DFT results

formula, space group, case, functional, result, experiment
Cd(OH)Br, #186, -, DD-r2SCANH with spin-orbit coupling, excess of the smallest direct bandgap over the fundamental bandgap at the DD-r2SCANH level 0.00 eV, -
LiGaO2, #33, -, r2SCAN meta-GGA, ΔE_f -2.22 eV atom⁻¹, -
SrAc2O4, #122, -, r2SCAN meta-GGA, ion-clamped dielectric constant (r²SCAN) 4.31, -
Zr3Sn, #225, -, DFT (PBE), net spin moment 0.22 Bohr magnetons per atom, -
CsGaS3, #9, -, HSE06 hybrid DFT, theoretical VBM–CBM gap 3.63 eV, "CsGaS3 (P21/c): optical gap 2.78 eV (at an unstated temperature, by diffuse reflectance spectroscopy, on a powder)"
GaTiO3I, #148, -, "an independent-particle absorption spectrum (r2SCAN, shifted to G0W0's gap)", Abbe number V_d 28.2; variation of the optical absorption onset with polarisation 0.02 eV; theoretical maximum solar cell efficiency for a film 500 nm thick 0.0 %; absorption coefficient at 315 nm 0.00 per μm; refractive-index anisotropy at 315 nm 0.309; n at 315 nm 2.09, -
Ba4SnS4F4, #121, gap: HSE06, "the Bethe-Salpeter equation (on r2SCAN's bands, from HSE06's gap)", excitation energy of the lowest bright exciton (using the HSE06 band gap) 2.81 eV, -
Na32O15, Im-3m, -, r2SCAN meta-GGA, ΔE_f -1.27 eV atom⁻¹, -
CuHS, #13, -, r2SCAN+D4, ε(0) 8.0, -
Li2Cd2In, #160, "wavelength: 300, thickness: 10", "PBEsol, for the best-conducting or the mean polarisation", lowest plasmon energy for the most conductive or the average polarisation 9.14 eV, -
SnPo, #166, -, r2SCAN+rVV10, net spin moment 0.00 Bohr magnetons per atom, -
NaCa2AgSb2, #26, -, HSE06 hybrid DFT, volume 26.8 Å³/atom, -
D022 Pd3In, -, -, r2SCAN meta-GGA, net spin moment 0.00 Bohr magnetons per atom, -
rock-salt KCl, Fm-3m, -, DFT (PBEsol), electron–phonon contribution to dE_g/dT near 300 K (lattice held fixed) -1.498 meV/K; electronic dielectric constant calculated with PBEsol 2.4; PBEsol static relative permittivity ε_r 5.2; average energy of the IR-active phonons calculated with PBEsol 26 meV, "electronic permittivity 2.1 (NaCl type, infrared reflectivity oscillator fit), static permittivity 4.85 (table mostly at 300 K)"
SmZn, #221, -, "PBEsol, Reuss's bound at 300 K", Reuss-averaged bulk modulus at 300 K (PBEsol) 59 GPa, -
LuCuBC, P4/nmm, -, "a learned potential, at 300 K with vibrations, on a structure that the potential relaxed and DFT didn't", vibrationally corrected equilibrium volume at 300 K (machine learning interatomic potential) 12.02 Å³/atom, -